Calculated properties

Within HSE06, LiLa2NbO6 (P21/c) (-0.5% uniaxial strain along [001]) is found to have a computed band gap of 5.1 eV.

Cr3Si-type V3Pt (at 6 GPa) was studied in r²SCAN, where its volume equals 13 Å³ per atom. In experiments on V3Pt (Pm-3n) at ambient pressure, the volume is 13.95 Å³/atom (diffraction).

BaMgCu (P4/nmm) was studied in r2SCAN+rVV10, where its density of states within about 0.2 eV of the Fermi level equals 0.727 states/eV per atom.

HfZrTi6N8 (Fmmm) was studied in r²SCAN, where its lattice constant a equals 6.132 Å, its lattice constant b equals 8.669 Å, its lattice constant c equals 12.25 Å, its density equals 6.824 g/cm³, its mean distance to the nearest neighbour equals 2.126 Å and its shortest distance from Zr to its first shell of neighbours equals 2.189 Å.

Ba2CdS3 (P-3m1) was studied in r²SCAN, where its bulk modulus equals 53 GPa.

iodine trichloride (ICl3) (P-1) (at 0.5 GPa) was studied in LDA, where its hole mass (harmonic mean over directions) equals 2.114 m_e.

Within GW (G0W0 from PBE), wurtzite zinc telluride is found to have a computed smallest direct gap of 2.277 eV. Experiment gives ZnTe (P63mc) a band gap of 2.3 eV (nanostructure, micro-photoluminescence of single nanowires at room temperature).

Within SG4, gamma-TeO2 (P212121) (+2% uniaxial strain along [001]) is found to have a computed smallest direct gap of 3.027 eV. Experimentally, unstrained TeO2 (alpha-TeO2 (paratellurite), P41212) has a smallest direct gap of 3.79 eV (powder, diffuse reflectance spectroscopy).

Within PET-OMat-S+D3(BJ) (machine-learned potential), C7H6N4S (P-1) is found to have a volume of 11 Å³ per atom. As measured, it has a volume of 11.13 Å³/atom (100 K, diffraction).

Within PET-OMat-S (machine-learned potential), inverse Heusler Fe2CoSi (F-43m) (+1% biaxial strain in the (001) plane) is found to have a volume of 11 Å³ per atom.

CaLaPd2Si4 (Amm2) was studied in PET-OMat-S (machine-learned potential), where its volume equals 19 Å³ per atom.

arsenic trifluoride (AsF3) (Fm-3m) was studied in PBEsol, where its volume equals 10 Å³ per atom.

Within r²SCAN, InSbF6 (C2/m) (remark: doubtful) is found to have a hole mass (harmonic mean over directions) of 1.295 m_e.

Within HSE06, Ba2NiP2 (I4/mmm) (at 3 GPa) (remark: doubtful) is found to have a computed band gap of 0.6 eV.

Within r²SCAN, Sr2MgS3 (P-3m1) is found to have a volume of 24 Å³ per atom.

Cu2ZrTe3 (P21/m) was studied in optPBE-vdW (remark: doubtful: the gap is so narrow that the bands may be crossed or inverted), where its computed smallest direct gap equals 0.087 eV.